Task: estimate the PBE+U result for RbCrCl3 (space group P3121).
Answer: cell volume per atom 27 Å^3/atom

Q: What does PBE give for CsMgSb (space group P4/nmm, No. 129)?
A: The cell volume per atom is 38 Å^3/atom.

Task: estimate the r2SCAN result for Ba₄KOSb₃ (space group I4/mcm, No. 140).
Answer: cell volume per atom 37 Å^3/atom

Q: What does r2SCAN give for M'-LuO₄Ta?
A: The cell volume per atom is 12 Å^3/atom.
In the lab, it shows a volume of 11.92 Å³/atom (diffraction).